Computed values

CdZnCl4 (space group C2/m)
functional: PBEsol+D3(BJ)
isotropic shear modulus μ (Hill approximation): 15.63 GPa
Hill Young's modulus E_H: 40.42 GPa

BAs (space group P63/mmc), sheet, N = 3 layers
functional: rev-vdW-DF2
IP: 5.14 eV

ZrHfO4, (010) film, ~10 Å thick, indexed on the ordered crystal's axes
functional: rev-vdW-DF2
calculated VBM–CBM gap: 3.31 eV

YLaC2I2 (space group Cm), sheet, N = 2 layers
functional: WC
electronic DOS in a window of about ±0.2 eV centered on the Fermi energy: 0.288 states/eV per atom

ThCr2Si2-type Co2LaP2
functional: MACE-MPA-0 (machine-learned potential)
mean atomic volume: 16.0 Å³/atom

NbMo2S6 (space group Cm)
functional: r2SCAN+rVV10
remark: doubtful
electronic DOS in a window of about ±0.4 eV centered on the Fermi energy: 0.323 states/eV per atom

ZnCd2MgS4 (space group Pm)
functional: r2SCAN+D4
isotropic shear modulus μ (Hill approximation): 20.42 GPa
Hill Young's modulus E_H: 55.44 GPa
Poisson's ratio ν_H in the Hill approximation: 0.357

zinc-blende GaSb(110) surface (space group F-43m), film 8.6 angstroms in thickness
functional: GGA-PBEsol
calculated VBM–CBM gap: 0.49 eV
measured: bulk GaSb (zinc blende, F-43m): band gap 0.81 eV (0 K, temperature-dependent photoluminescence)